Ag2 Al2 S1 Te3 in C2 was studied in r²SCAN+rVV10, where its average volume per atom equals 27.6 A^3/atom.
Within r²SCAN+rVV10, Mg2 Te13 in C2 is found to have an average volume per atom of 32.8 A^3/atom.
Ba7 Ni2 O9 in Fm-3m was studied in r²SCAN+U, where its average volume per atom equals 18.9 A^3/atom.
Ge3 S11 W4 in P-3 was studied in r²SCAN+rVV10, where its average volume per atom equals 19.8 A^3/atom.
Tl2In2GaPb5 in P4/mmm was studied in PBEsol, where its average volume per atom equals 27.7 A^3/atom.
Within r2SCAN, H1 Os3 in R-3c is found to have an average volume per atom of 11.0 A^3/atom.
Within r2SCAN, Mg3Al2Si6O18 in Cccm is found to have an average volume per atom of 13.2 A^3/atom.
Within r²SCAN+rVV10, S7 Tm5 in C2/m is found to have an average volume per atom of 21.4 A^3/atom.
Be1 C1 N2 in Cmc21 was studied in r2SCAN, where its average volume per atom equals 7.5 A^3/atom.
Na1 O2 Ta1 in R3m was studied in r2SCAN, where its average volume per atom equals 10.9 A^3/atom.
Within PBEsol, VNi2Ga2 in P-3m1 is found to have an average volume per atom of 13.4 A^3/atom.
Dy2IrAg in Fm-3m was studied in r2SCAN, where its average volume per atom equals 21.2 A^3/atom.
Sm2O2Te in I4/mmm was studied in r²SCAN+rVV10, where its average volume per atom equals 20.2 A^3/atom. In experiments on it, the volume is 20.23 Å³/atom (diffraction).
monoclinic GaTe in C2/m was studied in r²SCAN+rVV10, where its average volume per atom equals 30.4 A^3/atom. As measured, it has a volume of 29.94 Å³/atom (diffraction).
L10 NiCu in P4/mmm was studied in r2SCAN, where its average volume per atom equals 10.9 A^3/atom.
Within r2SCAN, Mg1 Ni1 O6 Pr2 in P21/m is found to have an average volume per atom of 11.4 A^3/atom.
AlB2-type YbB2 was studied in r2SCAN, where its average volume per atom equals 11.6 A^3/atom. When it is measured, the volume is 11.38 Å³/atom (diffraction).
As2 Se5 in Cc was studied in r²SCAN+rVV10, where its average volume per atom equals 29.4 A^3/atom.
Within HSE06, Al1 Ge1 O3 in P-3 is found to have an average volume per atom of 11.5 A^3/atom.
In1 Pt2 Te3 in P-3m1 was studied in r²SCAN+rVV10, where its average volume per atom equals 24.8 A^3/atom.
Within HSE06, majindeite (Mg2Mo3O8) is found to have an average volume per atom of 10.9 A^3/atom. When it is measured, the volume is 10.93 Å³/atom (293 K, diffraction).
Within r²SCAN+U, Ca1 Cu1 O2 in Cmcm is found to have an average volume per atom of 12.0 A^3/atom.
Pt5 Sb1 Se3 in Pc was studied in r2SCAN, where its average volume per atom equals 19.4 A^3/atom.
As2 Cu1 Ga3 Te2 in P-4m2 was studied in r²SCAN+rVV10, where its average volume per atom equals 24.6 A^3/atom.